Compound & Symmetry & Case & observed & Theory & Result \\
\hline
NaTh$_7$ & Fm$\bar{3}$m, no. 225 & - & - & r²SCAN+rVV10 & theoretical density 11.04 g/cc; ΔE vs. competing phases 187 meV atom⁻¹; E$_{coh}$ per atom 5.51 eV per atom; density of states at the Fermi level 1.25 per eV per atom \\
CsTlFe$_2$O$_4$ & R$\bar{3}$, no. 148 & - & - & r²SCAN+U & V/N 17 Å^3/atom \\
CaLu$_3$Ni$_2$Ge$_6$ & P6/mmm, no. 191 & - & - & r²SCAN & V/N 19 Å^3/atom \\
IrSi$_3$As$_3$ & R3c, no. 161 & - & IrSi3As3 (Cm): band gap 1.2 eV (powder, diffuse reflectance) & HSE06 & calculated E$_{gap}$ 0.8 eV \\
BaMgZnBi2 & P2/m & - & - & r²SCAN & V/N 33 Å^3/atom \\
TlPaS3 & Pm-3m & - & - & r²SCAN+rVV10 & calculated E$_{gap}$ 1.5 eV \\
Rb2KTaSe4 & Cmc21 & - & - & r²SCAN & V/N 35 Å^3/atom \\
Sr$_2$CrOsO$_6$ & P4/mbm, no. 127 & - & - & r²SCAN+U & V/N 12 Å^3/atom \\
Ca$_3$Fe$_2$O$_4$Br$_2$ & I4/mmm, no. 139 & - & - & r²SCAN+rVV10 & magnetic moment 0.0 μB/atom \\
WNBr$_3$ & P$\bar{1}$, no. 2 & - & - & r²SCAN+rVV10 & V/N 28 Å^3/atom \\
ScBeB & P63/mmc & - & - & r²SCAN & V/N 12 Å^3/atom \\
BaZnTl & P63/mmc & - & - & r²SCAN & maximum local magnetic moment 0.09 Bohr magnetons; magnetization 0.07 T; abs(P(E$_F$)) 12 %; energy of the lowest non-ferromagnetic order relative to the ferromagnetic state 19 meV per magnetic atom \\
LaCuS$_2$ & P2$_1$/c, no. 14 & - & - & DD-r²SCANH with spin-orbit coupling & offset of the lowest direct gap above the band gap computed with DD-r²SCANH 0.00 eV \\
WRu$_3$Ga$_2$ & I4/mmm, no. 139 & - & - & r²SCAN & magnetic moment 0.0 μB/atom \\
KRe$_2$N$_5$ & R$\bar{3}$m, no. 166 & - & - & HSE06 & calculated E$_{gap}$ 0.3 eV \\
RhGe2 & I4/mcm & no spin & - & r²SCAN & heat of formation -0.2 eV per atom \\